DFT results

Q: What does HSE06 give for CsKI₂O₆ (space group Pm)?
A: The volume is 20 Å³ per atom.

Q: What does HSE06 give for PdPt₃In₄ (space group Im3̄m) (+0.75% uniaxial deformation along [110])?
A: The volume is 18 Å³ per atom.

Task: estimate the BLYP result for La₂RhNiB₂N₂ (space group P4̄m2).
Answer: volume 14 Å³ per atom

Q: What does SOGGA11 give for Mg₃P₂ (trimagnesium diphosphide) (space group C2/m)?
A: The volume is 21 Å³ per atom.
Measurements on Mg3P2 (Pn-3m) find a volume of 20.75 Å³/atom (diffraction).